| formula | symmetry | case | functional | remark | result | experimental value |
|---|---|---|---|---|---|---|
| ordered Hf₀.₅Zr₀.₅SeTe | P-3m1 | +1.5% (0001) biaxial strain | rev-vdW-DF2 | - | calculated band-gap energy 0.0 eV | - |
| PtSn | Pm-3m | - | SevenNet-l3i5 (machine-learned potential) | - | volume 19 Å3/atom | PtSn (P63/mmc): volume 19.91 Å³/atom (diffraction) |
| In₃PAs₂ | Pmm2 | - | DFT (r2SCAN) | - | volume 28 Å3/atom | - |
| ordered WSe₁.₂₅Te₀.₇₅ | Cm | +1.5% [001] uniaxial strain | PBE+D3(BJ) | - | directional harmonic mean hole mass ⟨1/m_h*⟩⁻¹ 0.970 m_0; E_strained − E_unstrained 2.448 meV atom⁻¹; axial stress under uniaxial loading (tensile positive) 2.392 GPa | - |
| TaCr2 | P63/mmc | - | SCAN | doubtful: it includes the strain energy of another functional's geometry | formation energy from the elements -0.1 eV/atom | TaCr2 (phase not stated): formation enthalpy -6.45 kcal/mol (298 K) |
| AuCuSn₂ | P-3m1 | -3% [0001] uniaxial strain | DFT-PBEsol | - | average transverse strain 0.871 % | - |
| Rh₂O₃ (dirhodium trioxide) | R-3c | - | DFT-PBEsol | - | lowest q = 0 optical phonon frequency ν_opt (minus sign if imaginary) 195.1 cm⁻¹ | - |
| Cu₂CdHfO₄ | C2/m | +2% (001) biaxial strain | DFT-PBE | - | longest Hf–neighbour distance in the first coordination sphere 2.148 Å; ε_⊥ (normal to the (001) plane) -2.513 % | - |
| vanadium(IV) oxide(R) | - | - | DFT-PBEsol | doubtful | maximum site-projected spin moment 1.015 μB | - |
| Mg2Cd4S3Se3 | P3m1 | at 6 GPa | GLLB-SC | - | directional harmonic mean hole mass ⟨1/m_h*⟩⁻¹ 0.490 m_0 | - |
| Cs2Se | P21/c | - | HSE06@PBE | - | calculated minimum direct energy gap 2.668 eV | - |
| Th₂Fe₁₇ | R-3m | - | MACE-MPA-0 (machine-learned potential) | - | compression modulus 122 GPa | - |
| Cs₂LiMnC₆N₆ | Fm-3m | -3% [110] uniaxial strain | DFT-PBE | - | theoretical density 2.612 g/cc; average nearest-neighbor distance 1.605 Å; d_min(N–first shell) 1.177 Å; longest N–neighbour distance in the first coordination sphere 1.178 Å; average transverse strain 1.470 % | - |
| PtCoCu₂ | R3m | - | EAM (force field) | - | lowest q = 0 optical phonon frequency ν_opt (minus sign if imaginary) 60.86 cm⁻¹ | - |
| Zr10Al3As3 | P-62m | - | DFT (r2SCAN) | - | DOS near E_F (about ±0.4 eV) 0.521 states/eV per atom | - |
| HfTi₂TaSi₈ | Pm | - | DFT (r2SCAN) | - | avg. NN distance at the Ta site (10 neighbors) 2.722 Å | - |